Calculated properties

Compound & Space group & Case & lab value & Method & Remark & Result \\
\hline
MoWAl & Fmm2 & on the lattice of TiWAl & - & DFT-r2SCAN & - & density of electronic states g(E) within roughly 0.2 eV on either side of the Fermi level 0.707 states/eV per atom \\
BAl2N3 & Cc & +2% biaxial strain in the (100) plane, other dimensions held & - & DFT-PBEsol & - & lowest optical phonon frequency at Γ (imaginary shown as negative) 244.8 1/cm; average high-frequency dielectric constant 4.939; static refractive index n(0) averaged over directions 2.222 \\
TiNiCuAl & F$\bar{4}$3m, no. 216 & - & - & DFT-PBEsol & - & bulk resistivity at room temperature 33.8 uOhm cm \\
ordered Sr$_{0.5}$Ca$_{0.5}$S & R$\bar{3}$m, no. 166 & - & - & DFT-PBEsol & - & static dielectric constant ε$_0$ 11.6 \\
LaYAg$_2$ & Amm2, no. 38 & - & - & WC & - & density of electronic states g(E) within roughly 0.2 eV on either side of the Fermi level 1.016 states/eV per atom; mean magnitude of the group velocity on the Fermi surface 2.622 10⁵ m/s \\
La$_3$CuGe$_3$ & Imm2, no. 44 & ε$_{biax}$ = -3% in the (001) plane, all other strains zero & - & DFT-PBEsol & without LO-TO splitting & highest-frequency Γ mode without LO–TO splitting 262 1/cm \\
InAl3P3Sb & P3m1 & on the lattice of InGa3P3Sb & - & DFT-PBEsol & - & lowest optical phonon frequency at Γ (imaginary shown as negative) 44.24 1/cm \\
NbIrCo$_2$ & P4/mmm, no. 123 & -1.6% (110) biaxial strain & - & DFT-HSE06 & - & calculated E$_g$ 0.00 eV \\
HgS (mercury(II) sulfide) & P4$_2$/mnm, no. 136 & - & HgS (F-43m): volume = 25.05 Å³/atom (diffraction) & mBEEF & - & cell volume per atom 27.5 Å³/atom \\
InGa$_3$Al$_2$N$_6$ & Cm, no. 8 & - & - & HISS+SOC & - & calculated E$_g$ 3.79 eV \\
MgInAlSe2S2 & C2 & - & - & DFT-PBEsol & - & m$_e$* 0.23 m_0 \\
Sr$_2$Ag$_2$PAs & P$\bar{6}$m2, no. 187 & under 4 GPa pressure & - & optB86b-vdW & without LO-TO splitting & highest-frequency Γ mode without LO–TO splitting 246 1/cm \\
ScAuSn & P63mc & - & - & LAK & - & density of electronic states g(E) within roughly 0.2 eV on either side of the Fermi level 0.212 states/eV per atom \\
SrSbO$_3$ & R$\bar{3}$, no. 148 & - & - & DFT-PBEsol & - & m$_e$* 0.39 m_0 \\
HfTi2 & P-62m & - & - & r2SCAN+rVV10 & - & density of electronic states g(E) within roughly 0.2 eV on either side of the Fermi level 0.818 states/eV per atom \\
Nb$_2$Cr$_3$Mo & R$\bar{3}$m, no. 166 & -1% (0001) biaxial strain & - & MN15-L & - & density of electronic states g(E) within roughly 0.2 eV on either side of the Fermi level 1.077 states/eV per atom \\
Cs$_2$AgBr & P4/mmm, no. 123 & - & - & RS-DDH & - & calculated E$_g$ (direct) 2.354 eV \\
TiPdIn & Cmcm, no. 63 & - & - & MACE-MPA-0 (machine-learned potential) & - & modulus of rigidity (Hill average) 40.07 GPa; E$_{Hill}$ 105.4 GPa; Hill-averaged Poisson ratio 0.315; longitudinal sound speed in the polycrystalline material 4.175 km s⁻¹; transverse acoustic velocity v$_T$ in polycrystalline form 2.168 km s⁻¹; Debye temperature Θ$_D$ from the average sound velocity 278.4 K \\
TiW$_2$N$_3$ & Cm, no. 8 & - & - & mBEEF & - & density of electronic states g(E) within roughly 0.2 eV on either side of the Fermi level 0.312 states/eV per atom \\
Ca$_4$BiTe$_2$Br & I4/mmm, no. 139 & under 0.5 GPa pressure & - & DFT-PBEsol & - & lowest optical phonon frequency at Γ (imaginary shown as negative) 48.64 1/cm \\
MgYSc$_2$O & P4/mmm, no. 123 & - & - & vdW-DF-cx & - & calculated E$_g$ 0.00 eV \\
Ba$_2$Zn$_3$ & R$\bar{3}$m, no. 166 & - & - & DFT-r2SCAN & - & cell volume per atom 33.4 Å³/atom \\
Na$_2$WO$_4$ (sodium wolframate) & I$\bar{4}$2m, no. 121 & - & - & AM05 & - & calculated E$_g$ 4.93 eV \\
Nb$_4$Rh$_4$SbP$_3$ & P$\bar{4}$3m, no. 215 & - & - & DFT-r2SCAN & - & lowest optical phonon frequency at Γ (imaginary shown as negative) 41.58 1/cm \\